Computed values

crystal & symmetry & method & remark & calculated band gap [eV] & experimental value \\
\hline
ZGP & #26 & HSE06 & - & 1.1 & ZnGeP2 (I-42d): band gap = 2.0 eV (single crystal, absorption edge and electroreflectance) \\
Sr2ThHfO6 & R3 & PBE0 & - & 6.4 & - \\
Cs2Ba(O2)2 & Ibam & HSE06 & - & 4.3 & - \\
(C2H3N)2(Br2) & C2/m & r²SCAN+rVV10 & - & 2.9 & - \\
Cl6 Co1 K2 Na1 & #148 & HSE06 & - & 3.2 & - \\
bismuth triselenide & #12 & HSE06 & - & 0.9 & Bi2Se3 (trigonal layered, R-3m): band gap = 0.2 eV (optical measurement) \\
Dy2 Si1 Te1 & #166 & GGA-PBE & 4f levels left out & 0.0 & - \\
Ba3SiO3 & Cmce & DD-r²SCANH with spin-orbit coupling & - & 1.7 & - \\
Ge2 O6 Pb1 & #162 & r²SCANh & - & 1.6 & - \\
Ca4Sb2Te & I-42d & r²SCAN+rVV10 & - & 1.6 & - \\
Cu2 Li1 P2 Y1 & #164 & HSE06 & - & 0.0 & - \\
O3-NaTiO2 & - & HSE06 & - & 2.0 & - \\
copper vanadium telluride & #215 & GGA-PBE & - & 0.6 & - \\
LiNiPO4·3H2O & #143 & r²SCAN+U+rVV10 & - & 4.5 & - \\
magnesium selenide & #136 & r²SCANh & - & 3.8 & MgSe (zinc blende, F-43m): band gap = 4.05 eV (300 K) \\
AgRhS2 & R-3m & GGA-PBE & - & 0.6 & - \\
RbLiCl2 & Cmcm & r²SCAN0 & - & 7.7 & - \\
caesium beryllium phosphate & #216 & DD-r²SCANH with spin-orbit coupling & - & 9.6 & - \\
O2 Pb1 Tl2 & #62 & HSE06 & - & 0.9 & - \\
Au1 Cs1 Se2 Te1 Ti1 & #63 & r²SCAN+rVV10 & - & 0.0 & - \\
chalcopyrite-type BeSiP2 & - & HSE06 & - & 1.9 & - \\
Sr3V2H2O5 & I4/mmm & r²SCAN & - & 0.0 & - \\
HoLuS3 & R32 & HSE06 & 4f levels left out & 3.3 & - \\
huntite-type YGa3(BO3)4 & R32 & r²SCAN & - & 5.5 & - \\
B1 Mo1 Ru2 & #63 & r²SCAN & - & 0.0 & - \\
KAuCl3 & C2/m & HSE06 & - & 1.4 & - \\
alpha-trimagnesium dibismuthide & - & HSE06 & - & 0.2 & Mg3Bi2 (amorphous): band gap = 0.15 eV (film) \\
Ba1 C2 F2 O6 Pb2 & #166 & r²SCAN+rVV10 & - & 4.7 & - \\
Bi1 Br1 Pb1 Se2 & #12 & HSE06 & - & 1.4 & - \\
Au1 La1 O3 & #57 & an optimally tuned hybrid with spin-orbit coupling & - & 3.8 & - \\
chloryl fluoride & #19 & r²SCAN+rVV10 & - & 4.0 & - \\
BaNbO2N & Pmc21 & HSE06 & - & 2.8 & BaNbO2N (alloy, Pm-3m): band gap = 1.8 eV (optical absorption edge) \\